| Compound | Space group | System | Functional | Remark | Result | observed |
|---|---|---|---|---|---|---|
| Ta3CrFe4Sb4 | P-43m, no. 215 | - | r2SCAN | - | average volume per atom 17.2 A^3/atom | - |
| LiCu2Si3P3S3 | P31, no. 144 | - | r²SCAN+rVV10 | - | shear modulus μ 45 GPa; elastic modulus 114 GPa | - |
| Tl3BiO3 | P213, no. 198 | - | r2SCAN | - | net spin moment 0.00 μB/atom | - |
| RuRh3Be16Al4 | P-43m, no. 215 | - | PBEsol | - | ρ(300 K) for 8 nm × 8 nm wire 51.7 micro-ohm cm | - |
| double perovskite Cs2NaScF6 | - | - | r2SCAN | - | shear modulus μ 22 GPa; elastic modulus 56 GPa | - |
| CdTeO3 | Pbca, no. 61 | - | r²SCAN+rVV10 | - | ΔHf -1.26 eV per atom | CdTeO3 (phase not stated): formation enthalpy -645.6 kJ/mol (crystalline) |
| YbB | Cmcm, no. 63 | - | r²SCAN+D4 | - | shear modulus μ 44 GPa; elastic modulus 105 GPa | - |
| Zn2AuGaSe4 | I-42m, no. 121 | (001)-oriented surface | r2SCAN | - | E_surf 0.41 J m⁻² | - |
| HfSnO4 | Pmmm, no. 47 | - | r2SCAN | - | highest principal lattice thermal conductivity (LTC) at 300 K from an r2SCAN phonon BTE calculation 37.20 W/(m·K) | - |
| AlSiCN | Pmn21, no. 31 | - | r2SCAN | - | ΔHf -0.91 eV per atom | - |
| Hf3SiO8 | C2, no. 5 | - | r2SCAN | - | average volume per atom 10.6 A^3/atom | - |
| W2SiS6 | Aem2, no. 39 | temperature: 300 | r²SCAN+rVV10 | - | highest principal lattice thermal conductivity (LTC) at 300 K from an r2SCAN phonon BTE calculation 26.24 W/(m·K); directionally averaged lattice thermal conductivity κl at 300 K for a monoisotopic composition (Peierls–Boltzmann equation, r2SCAN) 15.93 W/(m·K); fractional four-phonon contribution to the inverse lifetime of heat-carrying phonons at 300 K from Boltzmann transport theory at the r2SCAN level 15.3 %; mean free path above which phonons carry half of the heat at 300 K (Boltzmann transport, r²SCAN) 52.5 nm | - |
| La2BiO2 | I4/mmm, no. 139 | - | PBEsol | - | average volume per atom 22.9 A^3/atom | - |
| CdV4O11 | C2/m | (101) surface | r2SCAN | - | ionisation energy 7.58 eV | - |
| Bi8TiF6 | P1, no. 1 | - | HSE06 | - | calculated minimum direct energy gap 0.92 eV | - |
| Cu3Al13O26H10 | R-3m, no. 166 | - | r2SCAN | - | shear modulus μ 83 GPa; elastic modulus 215 GPa | - |
| Zn6GaAlSb4Te5 | P21, no. 4 | - | G0W0 with spin-orbit coupling | - | calculated electronic band gap 1.69 eV | - |
| BaPbTe | P4/nmm | - | r²SCAN+rVV10 | - | ΔHf -1.33 eV per atom | - |
| Cs6CdTl6Ge6 | R-3, no. 148 | - | PBEsol | - | density 5.89 g/cm^3; energy relative to competing phases 55 meV/atom | - |
| HfGe2 | Fddd, no. 70 | - | r2SCAN | - | ΔHf -0.43 eV per atom | - |
| CaTiO3 | R3c, no. 161 | - | r2SCAN | without LO-TO splitting | top zone-centre optical mode 832 cm⁻¹ | - |
| Re3Ru2OsB9 | P3m1, no. 156 | - | r²SCAN, with independent particles | - | imaginary part of the film's refractive index at 248 nm 2.31; film refractive index at 248 nm 3.10 | - |
| Sr2Ta2O7 | Fd-3m, no. 227 | - | PBE0 | - | average volume per atom 13.7 A^3/atom | Sr2Ta2O7 (Cmc21): volume 13.84 Å³/atom (diffraction) |
| GaSi2As | R3m, no. 160 | - | r2SCAN | - | average volume per atom 21.4 A^3/atom | - |
| ZnSc6N4 | I4/mmm, no. 139 | - | r2SCAN | - | ΔHf -1.65 eV per atom | - |
| BiSe | C2/m, no. 12 | - | HSE06+D3 | - | ΔHf -0.11 eV per atom | BiSe (P-3m1): formation enthalpy -46.1 kJ/mol (298.15 K) |
| Ca2ZrN2 | R-3m, no. 166 | - | r²SCAN+rVV10, for the best-conducting or the mean polarisation | - | lowest plasmon excitation energy (polarization-averaged or polarized along the best-conducting direction) 2.17 eV | - |
| Al9PbBi2Sb7Te | R3m, no. 160 | - | r2SCAN | - | net spin moment 0.00 μB/atom | - |
| Zr6TaSbO17 | Ima2 | temperature: 300 | Boltzmann equation in r²SCAN | - | mean relative phonon linewidth at 300 K (r2SCAN) 1.6 %; proportion of κL due to wave-like phonon tunnelling at 300 K (Boltzmann equation, r2SCAN) 14.98 % | - |
| Na2BiAsS4 | P1, no. 1 | - | r²SCAN+rVV10 | - | net spin moment 0.00 μB/atom | - |
| MgHg3As16 | P21 | - | r2SCAN | - | compression modulus 40 GPa | - |
| Sc2SeS2 | Immm | - | r2SCAN | - | average volume per atom 22.8 A^3/atom | - |